First-principles data

compound  symmetry  system  observed  functional  result
Ti2CS MAX phase  -  -  longitudinal speed of sound = 8200 m/s (polycrystal), transverse speed of sound = 5248 m/s (polycrystal), Debye temperature = 611 K (211 MAX phase, calorimetric)  revPBE  longitudinal wave velocity vl 8.65 km/s; shear sound velocity 5.30 km/s; ΘD 745 K
spinel trigermanium tetranitride  -  at the r2SCAN geometry  -  r²SCAN with spin-orbit coupling  theoretical band-gap energy 2.66 eV
L12 scandium trialuminide  -  -  -  vdW-DF2  elastic constant C33 164 GPa; elastic constant C44 58.5 GPa; elastic constant C66 58.5 GPa
Cu3CdTi4O12 (copper cadmium titanium oxide)  Im-3  -  -  r²SCAN+rVV10  formation energy from the elements -2.39 eV atom⁻¹
A15 V3Ge  Pm-3n  -  formation enthalpy = -141.2 kJ/mol (cubic, 298 K)  revTPSS  formation energy from the elements -0.42 eV atom⁻¹
zinc-blende aluminum monophosphide  -  -  a = 5.464 Å (zincblende)  vdW-DF2  a 5.568 Å
CaPtO3  Cmcm  -  -  revPBE  incompressibility 134 GPa
InSb2S4Cl  C2/m  on the r2SCAN+rVV10 structure  band gap = 1.8 eV (UV-vis diffuse reflectance)  DD-RSH-CAM with spin-orbit coupling  theoretical minimum direct band gap 2.33 eV
C15 V2Zr  Fd-3m  -  a = 7.445 Å (Cu2Mg type)  revPBE  a 7.395 Å
Fe2P-type Pt2Ge  -  -  -  HSE06  cell volume per atom 15.3 Å^3/atom
CsCl-type MgLa  -  -  volume = 31.05 Å³/atom (diffraction)  rev-vdW-DF2  cell volume per atom 30.5 Å^3/atom
chalcopyrite zinc germanium diarsenide  -  -  volume = 22.40 Å³/atom (diffraction)  optB88-vdW  cell volume per atom 23.3 Å^3/atom